Simulation summary

tetragonal TaWGeSi3 in P4mm, (100) in-plane biaxial strain of +1.6%, no out-of-plane cell relaxation
functional: r2SCAN-L
density of states within about 0.2 eV of the Fermi energy: 0.239 states/eV per atom

TaNbVN3 in Amm2
functional: PBEsol
elastic Debye temperature θ_D: 743.7 K

rhombohedral Rb3K3Te2SSe3 in R3
functional: PBEsol
polycrystalline longitudinal sound velocity: 2.764 km/s
v_t (polycrystal): 1.487 km/s
elastic Debye temperature θ_D: 147.7 K

ScO2 in P-1, +3% uniaxial strain along [001]
functional: optB88-vdW
calculated E_g: 0.0 eV

trigonal V3WAl2C2 in P3m1
functional: MS-PBEl
volume: 12 Å³/atom

orthorhombic PtRhCu2 in Cmmm, using the PtAgCu2 cell parameters
functional: r²SCAN
⟨d_NN⟩: 2.639 angstrom
mean Rh-site bond distance (CN = 12): 2.704 angstrom

rhombohedral Al2B5N6P in R3m, (0001) in-plane biaxial strain of -1.5%
functional: GFN1-xTB (tight binding)
volume: 8 Å³/atom

tetragonal Y2Sc2Ge2N in I4/mmm
functional: r2SCAN+SOC
calculated E_g: 0.0 eV

tetragonal ordered Na0.5Li0.5Cl0.75Br0.25 in P4/mmm
functional: r2SCAN+D3(BJ)
electron band mass: 0.41 m_e

hexagonal AlP in P-6m2
functional: PBEsol
formation enthalpy: -0.2 eV atom⁻¹
experiment: AlP (sphalerite, F-43m): formation enthalpy -166.6 kJ/mol

rhombohedral TiSnPtS6 in R3, at 6 gigapascals
functional: r2SCAN+D3(BJ)
remark: without LO-TO splitting
highest Γ-point phonon frequency: 353 cm-1

rhombohedral NiAgCu3 in R3m
functional: r²SCAN
lowest zone-centre optic mode frequency (negative when imaginary): 57.94 cm-1

CaRuO4 in I41/a, -1% biaxial strain in the (001) plane
functional: PBEsol
largest atomic spin magnetic moment: 0.798 μ_B
strain energy: 1.379 meV/atom
average in-plane stress (tensile positive): -1.771 GPa

Mn10PbSi in C2/m
functional: r²SCAN
remark: without LO-TO splitting
highest Γ-point phonon frequency: 261 cm-1

tetragonal KHBr2 in I4/mcm
functional: AFQMC
atomisation energy per atom: 2.663 eV atom⁻¹

tetragonal PdAuAg in I4mm
functional: PBEsol
elastic Debye temperature θ_D: 232.0 K

tetragonal CoCu2In in P4/mmm, using the PdCu2In cell parameters
functional: PBEsol+SOC
calculated E_g: 0.0 eV

rhombohedral Sr2CuSi in R3m, using the Sr2CuGa cell parameters
functional: PBEsol
calculated E_g: 0.0 eV

rhombohedral Sr2Au3Ge in R-3m, (0001) in-plane biaxial strain of -0.75%
functional: MACE-MPA-0 (machine-learned potential)
lowest zone-centre optic mode frequency (negative when imaginary): 21.25 cm-1

orthorhombic YAgSSe in Cmm2
functional: LDA+SOC
electron band mass: 0.28 m_e

tetragonal Ti3V3C5N in P4/mmm
functional: PBEsol
formation enthalpy: -0.8 eV atom⁻¹

trigonal Ca2MgH6 in P-3m1
functional: r²SCAN
volume: 10 Å³/atom

LiCd2GaSe4 in I-4
functional: PBEsol
calculated E_g (direct): 1.247 eV

monoclinic BeMg3Te4 in Cm, -1.5% uniaxial strain parallel to [010]
functional: PBEsol
static dielectric constant ε_0: 8

cubic AuSnBi in F-43m
functional: rSCAN
average electron speed at the Fermi level: 7.384 10⁵ m/s

Zr2CSi in Pmc21
functional: HSE06
density of states within about 0.2 eV of the Fermi energy: 0.179 states/eV per atom

LiYAuTl in F-43m
functional: LDA
lowest zone-centre optic mode frequency (negative when imaginary): 106.8 cm-1

orthorhombic In2B3As2Sb3 in Imm2
functional: PBEsol
density of states within about 0.2 eV of the Fermi energy: 0.206 states/eV per atom

Rb2Zn2OSe2 in C2/m, +1% uniaxial strain along [100]
functional: r²SCAN
strain energy: 0.658 meV/atom
σ (uniaxial, tension positive): 0.872 GPa

CoB in Pnma, -1.5% biaxial strain in the (010) plane
functional: r²SCAN
lowest zone-centre optic mode frequency (negative when imaginary): 204.6 cm-1

enargite (Cu3AsS4), (100) in-plane biaxial strain of -0.5%
functional: HSE06
remark: doubtful: the result may owe much to the strain of another method's geometry
calculated E_g (direct): 0.995 eV
experiment: unstrained Cu3AsS4 (Pmn21): smallest direct gap 1.44 eV (optical and photocurrent spectra)

trigonal CsMgSbBr6 in P312
functional: HISS
remark: without LO-TO splitting
highest Γ-point phonon frequency: 248 cm-1